Simulation summary

## Pt3Rh in P4/mmm
AM05 results
near-Fermi-level density of states (DOS, window half-width ≈ 0.2 eV): 1.784 states/eV per atom
Fermi velocity averaged over the Fermi surface: 3.452 10⁵ m/s
relative energy vs. the Pm-3m polymorph: 0.72 meV atom⁻¹

## MoWSiGe3 in Cm
SCAN results
near-Fermi-level density of states (DOS, window half-width ≈ 0.2 eV): 0.132 states/eV per atom

## RuCoNiAl3 in P4mm, -1% biaxial strain in the (110) plane
HSE03 results
near-Fermi-level density of states (DOS, window half-width ≈ 0.2 eV): 0.217 states/eV per atom
E_strained − E_unstrained: 3.269 meV atom⁻¹
mean in-plane stress (negative in compression): -4.466 GPa

## Sc2N in P-3m1, on the lattice of Sc2O
AM05 results
near-Fermi-level density of states (DOS, window half-width ≈ 0.2 eV): 0.929 states/eV per atom
Fermi velocity averaged over the Fermi surface: 2.468 10⁵ m/s

## RhZn in Pm-3m
TM results
near-Fermi-level density of states (DOS, window half-width ≈ 0.2 eV): 0.679 states/eV per atom
Fermi velocity averaged over the Fermi surface: 5.269 10⁵ m/s
isotropically averaged Drude plasma energy: 7.112 eV
(ρλ)_avg over directions: 7.370 10⁻¹⁶ Ω m²

## HfTiAl6 in P4/mmm
SCAN results
near-Fermi-level density of states (DOS, window half-width ≈ 0.2 eV): 0.521 states/eV per atom

## MoP2 in C2/m, -3% biaxial strain in the (001) plane
HISS results
remark: doubtful: the average over energy may be far from the value at the Fermi level itself, and can even change the other way
near-Fermi-level density of states (DOS, window half-width ≈ 0.2 eV): 0.112 states/eV per atom

## HfTi2AlC4 in Pmmm
HSE06 results
near-Fermi-level density of states (DOS, window half-width ≈ 0.2 eV): 0.292 states/eV per atom

## Ag3Ni in Pm-3m
r²SCAN results
remark: doubtful
near-Fermi-level density of states (DOS, window half-width ≈ 0.2 eV): 0.463 states/eV per atom
Fermi velocity averaged over the Fermi surface: 5.227 10⁵ m/s

## Al2Ga2BSb5 in R3m
LDA results
near-Fermi-level density of states (DOS, window half-width ≈ 0.2 eV): 0.033 states/eV per atom

## Mo2N in P-31m, on the lattice of Nb2N
WC results
near-Fermi-level density of states (DOS, window half-width ≈ 0.2 eV): 0.711 states/eV per atom

## Pd5ZnTa4 in Cmmm
GGA-PBEsol results
near-Fermi-level density of states (DOS, window half-width ≈ 0.2 eV): 0.773 states/eV per atom
shear modulus (VRH average): 67.66 GPa
E_Hill: 182.8 GPa
polycrystalline Poisson's ratio ν (Hill average): 0.351
isotropic aggregate VP: 4.567 km s⁻¹
speed of sound (shear waves, polycrystal): 2.188 km s⁻¹

## AlCuCo2 in I4/mmm
WC results
near-Fermi-level density of states (DOS, window half-width ≈ 0.2 eV): 1.472 states/eV per atom
Fermi velocity averaged over the Fermi surface: 2.068 10⁵ m/s
spin polarization near the Fermi level: -74.51 %
largest local spin magnetic moment μ_spin: 1.046 μ_B

## RuSrO3 in I4/mcm, +1% biaxial strain in the (110) plane
WC results
near-Fermi-level density of states (DOS, window half-width ≈ 0.2 eV): 0.522 states/eV per atom
spin polarization near the Fermi level: -15.62 %
largest local spin magnetic moment μ_spin: 1.071 μ_B
experiment: unstrained RuSrO3 (Pnma): ordered moment = 1.4 μB (for Ru, neutron powder diffraction)

## Cu2NiIr in P4mm
HSE06 results
near-Fermi-level density of states (DOS, window half-width ≈ 0.2 eV): 0.629 states/eV per atom
Fermi velocity averaged over the Fermi surface: 4.062 10⁵ m/s

## AgPdLu2 in P4/mmm, +1.5% uniaxial strain along [110], other dimensions held
LDA results
remark: doubtful
near-Fermi-level density of states (DOS, window half-width ≈ 0.2 eV): 0.584 states/eV per atom
Fermi velocity averaged over the Fermi surface: 6.429 10⁵ m/s

## Mg4Al in Immm
BEEF-vdW results
near-Fermi-level density of states (DOS, window half-width ≈ 0.2 eV): 0.405 states/eV per atom

## GaNi in Cmcm
GGA-PBEsol results
near-Fermi-level density of states (DOS, window half-width ≈ 0.2 eV): 0.455 states/eV per atom
Fermi velocity averaged over the Fermi surface: 5.752 10⁵ m/s

## A15 PtTi3
MS2 results
near-Fermi-level density of states (DOS, window half-width ≈ 0.2 eV): 1.214 states/eV per atom

## MoTi2S4Se2 in P-6m2
optB86b-vdW results
near-Fermi-level density of states (DOS, window half-width ≈ 0.2 eV): 0.478 states/eV per atom

## PtV in Pm-3m
rSCAN results
near-Fermi-level density of states (DOS, window half-width ≈ 0.2 eV): 1.264 states/eV per atom
largest local spin magnetic moment μ_spin: 2.082 μ_B

## SnTiBa2S6 in Fm-3m
SCAN results
near-Fermi-level density of states (DOS, window half-width ≈ 0.2 eV): 0.186 states/eV per atom

## SnCu2 in Fm-3m
LDA results
near-Fermi-level density of states (DOS, window half-width ≈ 0.2 eV): 0.369 states/eV per atom
Fermi velocity averaged over the Fermi surface: 11.37 10⁵ m/s

## SnInAu2 in I-4m2, on the lattice of Au2PdSn
HSE06 results
near-Fermi-level density of states (DOS, window half-width ≈ 0.2 eV): 0.295 states/eV per atom
Fermi velocity averaged over the Fermi surface: 12.08 10⁵ m/s

## TiHfSe2Te2 in P-3m1
LDA results
near-Fermi-level density of states (DOS, window half-width ≈ 0.2 eV): 0.424 states/eV per atom

## Ti5Ga in Cmmm, +3% uniaxial strain along [001]
WC results
near-Fermi-level density of states (DOS, window half-width ≈ 0.2 eV): 1.344 states/eV per atom

## CdAgSeF in P4/nmm
LDA results
near-Fermi-level density of states (DOS, window half-width ≈ 0.2 eV): 0.137 states/eV per atom

## LaMg4Ge3 in P4/mmm
vdW-DF-C09 results
near-Fermi-level density of states (DOS, window half-width ≈ 0.2 eV): 0.359 states/eV per atom

## CdPd7 in Fm-3m, -1.2% uniaxial strain along [110]
r2SCAN+D3(BJ) results
near-Fermi-level density of states (DOS, window half-width ≈ 0.2 eV): 1.322 states/eV per atom
E_strained − E_unstrained: 1.040 meV atom⁻¹
stress along the uniaxial loading direction (positive for tension): -1.961 GPa

## WOBr2I2 in C2/m
LDA results
near-Fermi-level density of states (DOS, window half-width ≈ 0.2 eV): 0.148 states/eV per atom

## AlHf2C in R3m, on the lattice of Hf2GaC
r²SCAN results
near-Fermi-level density of states (DOS, window half-width ≈ 0.2 eV): 0.252 states/eV per atom
Fermi velocity averaged over the Fermi surface: 6.060 10⁵ m/s

## In2TeSe in P4mm
optB88-vdW results
near-Fermi-level density of states (DOS, window half-width ≈ 0.2 eV): 0.466 states/eV per atom
Fermi velocity averaged over the Fermi surface: 8.006 10⁵ m/s
shear modulus (VRH average): 13.39 GPa
E_Hill: 35.65 GPa
elastic stiffness coefficient c11: 73.01 GPa
elastic stiffness coefficient c12: 37.05 GPa